Computed values

1. hexagonal Nb2VN3 in P-6m2: RPBE volume per atom 10.4 Å³ per atom
2. 3C-SiC: PBEsol volume per atom 10.3 Å³ per atom; vs experiment: volume 10.35 Å³/atom (diffraction)
3. ScPd2Ga in Fm-3m: LDA volume per atom 15.1 Å³ per atom; vs experiment: volume 15.97 Å³/atom (diffraction)
4. tetragonal PbTiO3, -1.6% biaxial strain in the (001) plane: LDA volume per atom 12.2 Å³ per atom; vs experiment: unstrained PbTiO3 (P4mm): volume 12.66 Å³/atom (90 K, diffraction)
5. Ba3Sr5 in I4/mmm: PET-OMAD-S (machine-learned potential) volume per atom 54.8 Å³ per atom
6. rhombohedral AlBNAs in R3m, at 2 GPa: rev-vdW-DF2 volume per atom 12.4 Å³ per atom
7. tetragonal ordered In0.5Ga0.5N in P-4m2, -2% biaxial strain in the (110) plane: PBE volume per atom 13.6 Å³ per atom
8. rhombohedral Li5Zn2 in R-3m: PET-OMat-S (machine-learned potential) volume per atom 16.1 Å³ per atom
9. trigonal ordered GaP0.5Sb0.5 in P3m1: PBEsol volume per atom 24.1 Å³ per atom
10. tetragonal Hf2TaWN2 in P4mm: PBEsol volume per atom 14.0 Å³ per atom
11. Ti2Ag in I4/mmm: PBE volume per atom 17.4 Å³ per atom
12. hexagonal LiO in P63/mmc, +3% biaxial strain in the (11-20) plane: AM05 volume per atom 8.6 Å³ per atom; vs experiment: unstrained LiO (P63/mmc): volume 8.37 Å³/atom (diffraction)
13. B2 MgAg, at 10 GPa: r2SCAN volume per atom 16.2 Å³ per atom; vs experiment: MgAg (Pm-3m) at ambient pressure: volume 16.85 Å³/atom (diffraction)
14. cubic BN, +2% biaxial strain in the (111) plane: LDA volume per atom 5.9 Å³ per atom; vs experiment: unstrained BN (F-43m): volume 5.91 Å³/atom (diffraction)
15. trigonal W2Mo in P-3m1: PBEsol volume per atom 15.6 Å³ per atom
16. CsCl-type HfRu: PBEsol volume per atom 16.5 Å³ per atom; vs experiment: volume 16.90 Å³/atom (diffraction)
17. ZnSe, -2.4% uniaxial strain along [001]: PBEsol volume per atom 22.2 Å³ per atom; vs experiment: unstrained ZnSe (F-43m): volume 22.55 Å³/atom (diffraction)
18. cubic ordered YSe0.75S0.25 in Pm-3m: PBEsol volume per atom 22.4 Å³ per atom
19. alpha-LiAlO2 in R-3m, +0.8% biaxial strain in the (11-20) plane: PBE volume per atom 8.4 Å³ per atom; vs experiment: unstrained LiAlO2 (P41212): volume 10.52 Å³/atom (diffraction)
20. tetragonal TaMo3 in P4/mmm: PBE volume per atom 16.3 Å³ per atom
21. In2GaP2As in I-4m2: vdW-DF-C09 volume per atom 25.0 Å³ per atom
22. tetragonal RuZr3N4 in I4/mmm: r2SCAN volume per atom 11.6 Å³ per atom
23. hexagonal close-packed Os: PBEsol volume per atom 13.9 Å³ per atom; vs experiment: volume 13.99 Å³/atom (diffraction)
24. rock-salt InTe, -3% biaxial strain in the (111) plane: vdW-DF-C09 volume per atom 29.3 Å³ per atom; vs experiment: unstrained InTe (Fm-3m): volume 29.22 Å³/atom (diffraction)
25. WMo3 in P4/mmm: PW91 volume per atom 15.9 Å³ per atom
26. wurtzite BP, -3.6% biaxial strain in the (11-20) plane: SevenNet-0 (machine-learned potential) volume per atom 11.3 Å³ per atom; vs experiment: unstrained BP (F-43m): volume 11.77 Å³/atom (diffraction)
27. Ti2CS MAX phase, -2% biaxial strain in the (0001) plane: PBEsol volume per atom 11.7 Å³ per atom; vs experiment: unstrained Ti2CS (P63/mmc): volume 12.49 Å³/atom (diffraction)
28. zinc-blende ZnO, +2.25% biaxial strain in the (001) plane: RPBE volume per atom 13.0 Å³ per atom; vs experiment: unstrained ZnO (P63mc): volume 11.80 Å³/atom (diffraction)
29. beta1-Cu3Al in Fm-3m, at 5 GPa: r2SCAN volume per atom 11.7 Å³ per atom
30. trigonal ordered ZnS0.5Te0.5 in P3m1, at 0.5 GPa: PET-OMat-S+D3(BJ) (machine-learned potential) volume per atom 23.5 Å³ per atom
31. rock-salt LaSe in Fm-3m: PET-OMAD-S (machine-learned potential) volume per atom 27.3 Å³ per atom; vs experiment: volume 27.60 Å³/atom (diffraction)
32. cubic antiperovskite Ca3PbO: LAK volume per atom 23.4 Å³ per atom; vs experiment: volume 22.77 Å³/atom (diffraction)